Computed values

Calculations on a (110)-oriented surface of SnPbTe2 in P4/mmm, #123 (9.6 Å thick) with DFT-r2SCAN yield an IP of 4.21 eV. Calculations on a neutral Li interstitial in MgSiAs2 in R-3m (52-atom cell, from the pure elements) with revTPSS (remark: doubtful: it includes the strain energy of another functional's geometry) yield a defect formation energy of -0.07 eV. With DFT-PBE, we obtain for a (11-20)-oriented surface of ordered CdS0.5Se0.5 in P3m1, #156 (4.3 Å thick) a mean nearest-neighbour distance of 2.516 Å, a distance between the top and bottom atomic planes of the slab of 2.732 Å and a shortest interatomic contact of 2.482 Å. With PET-OMAD-S (machine-learned potential), we obtain for rutile SnO2 a volume per atom of 12.2 A^3/atom. As measured, it has a volume of 11.91 Å³/atom (diffraction). With DFT-r2SCAN, we obtain for the neutral Sr_i defect in rock-salt SrO (32-atom supercell) (remark: doubtful) a total spin magnetic moment of the cell of 0.432 Bohr magnetons and a max. atomic spin moment ms of 0.024 Bohr magnetons. Calculations on NiCdO2 in R-3m, #166 with DFT-PBEsol yield a cell length a of 3.121 Å and a c-axis lattice parameter of 15.42 Å. With r²SCAN+D3(BJ)-ATM, we obtain for the N_O defect (site 2 of 4) in NbTaLu2O8 in P2, #3 (1 in every 16 substituted) (remark: doubtful: it includes the strain energy of another functional's geometry) a ΔE_sub of 5.28 eV. Calculations on a (001)-oriented surface of TiBa2O4 in I4/mmm, #139 (20.2 Å thick) with DFT-PBEsol yield an IP of 3.27 eV. Calculations on the Zn_Ga defect (site 2 of 4) in AlGa2Sb3 in P1, #1 (1 in every 8 substituted) with DFT-PBE yield a ΔE_sub of 0.41 eV. With LAK, we obtain for a (11-20)-oriented surface of ordered Mg0.5Cd0.5Te in R3m, #160 (4.6 Å thick) a calculated energy gap of 2.76 eV. Calculations on β-Si3N4 in P63/m with HSE06@PBE yield a calculated largest Eg near the Fermi energy of 5.712 eV and a calculated HOMO-LUMO gap of 5.712 eV. In experiments on Si3N4 (amorphous), the band gap is 5.0 eV (stoichiometric). Calculations on a 2D sheet of BN in P-6m2, #187 (1L) with r²SCAN+rVV10 yield an average electron effective mass of 0.94 m_0. With rVV10, we obtain for ZnAl2S4 in R3m a calculated minimum direct band gap of 0.888 eV. Calculations on ZnCd3O4 in P-43m with SevenNet-l3i5 (machine-learned potential) yield an E_f of -1.10 eV/atom. With DFT-PBE, we obtain for a (11-20)-oriented surface of AlGaNAs in P3m1, #156 (7.2 Å thick) a mean nearest-neighbour distance of 2.014 Å, a distance between the top and bottom atomic planes of the slab of 6.691 Å and a shortest interatomic contact of 1.815 Å. Calculations on a (110)-oriented surface of CaSO4 in F-43m, #216 (6.0 Å thick) with PBEsol+D3(BJ) yield a γ_surf of 0.19 J m⁻². Calculations on a neutral Ga vacancy (site 3 of 3) in Ga5BAs6 in Pmm2 (24-atom cell) with DFT-PBEsol yield a calculated HOMO-LUMO gap of 0.000 eV. With DFT-PBEsol, we obtain for the (001) surface of rock-salt RbF in Fm-3m (14.4 Å film) (remark: doubtful: it includes the strain energy of another functional's geometry) a γ_surf of 0.16 J m⁻². With PBE+D3(BJ), we obtain for a 2D sheet of SnTiSe4 in P2/m, #10 (1L) an electron work function of 5.63 eV. Calculations on Hg2Zn3S4Se in Imm2 with DFT-PBEsol yield an E_f of -0.53 eV/atom. With DFT-PBE, we obtain for the (100) surface of Hf2Zr4C3N3 in C2/m (14.7 Å film) an average DOS within approximately ±0.2 eV of the Fermi level of 0.302 states/eV per atom. With DFT-PBE, we obtain for the neutral Sb_Al defect (site 1 of 4) in Al4GaAs3Sb2 in Cm, #8 (30-atom supercell) a mean radial displacement of the defect's first coordination shell (positive outward) of 0.258 Å and a maximum change in position of a host atom of 0.329 Å. Calculations on HfSiN2O in Cc with MACE-MPA-0 (machine-learned potential) yield a Debye temperature from elastic constants of 415.1 K. With DFT (LDA), we obtain for C substituting for N in Mg2SnSiN4 in I-4 (1 in 16) a total spin magnetic moment of the cell of 1 Bohr magnetons and a max. atomic spin moment ms of 0.635 Bohr magnetons.